{"compound": "Rb2MgHgF6", "space_group": "Fm-3m", "method": "PET-MAD-S 1.6 (machine-learned potential)", "V/N [A^3/atom]": 15.7}
{"compound": "ScNi4Co", "space_group": "F-43m", "method": "SevenNet-l3i5 (machine-learned potential)", "V/N [A^3/atom]": 12.5}
{"compound": "Al4CN2S", "space_group": "I-42m", "method": "HSE06", "V/N [A^3/atom]": 12.6}
{"compound": "wurtzite InSb", "system": "-2.4% [0001] uniaxial strain", "method": "HSE06", "V/N [A^3/atom]": 34.6, "experiment": "unstrained InSb (F-43m): volume 33.85 Å³/atom (diffraction)"}
{"compound": "In3B2As5", "space_group": "Imm2", "system": "-1.5% biaxial strain in the (100) plane", "method": "PBEsol", "V/N [A^3/atom]": 21.0}
{"compound": "CrAl", "space_group": "Fd-3m", "system": "ε_biax = +1.5% in the (110) plane", "method": "r2SCAN", "V/N [A^3/atom]": 14.1}
{"compound": "CsGeO6Br", "space_group": "P312", "method": "HSE06", "V/N [A^3/atom]": 15.8}
{"compound": "NbRu5Al4", "space_group": "P4/mmm", "system": "at a pressure of 5 GPa", "method": "MS-PBEl", "V/N [A^3/atom]": 13.6}
{"compound": "BaGa2HfO6", "space_group": "R-3", "method": "rSCAN", "V/N [A^3/atom]": 15.0}
{"compound": "CdCo7O8", "space_group": "P3m1", "method": "r2SCAN", "remark": "not the ground state", "V/N [A^3/atom]": 12.2}
{"compound": "HfZr2PdNi3Sb4", "space_group": "Pm", "system": "-1.6% biaxial strain in the (001) plane", "method": "r2SCAN", "V/N [A^3/atom]": 19.0}
{"compound": "BeMn4Se3Te2", "space_group": "Imm2", "method": "PBEsol", "remark": "not the ground state", "V/N [A^3/atom]": 24.9}
{"compound": "BiNiO3", "space_group": "R3c", "system": "+2% uniaxial strain along [0001]", "method": "PET-OMAD-S (machine-learned potential)", "V/N [A^3/atom]": 11.2}
{"compound": "Fe3Co3Pt4", "space_group": "P3m1", "method": "PBEsol", "V/N [A^3/atom]": 12.9}
{"compound": "hexagonal ZrRuP", "system": "ε_biax = -0.5% in the (11-20) plane", "method": "r2SCAN", "V/N [A^3/atom]": 15.1}
{"compound": "Ir2AgRu4", "space_group": "Imm2", "system": "at a pressure of 2 GPa", "method": "PET-OMAD-S (machine-learned potential)", "V/N [A^3/atom]": 13.9}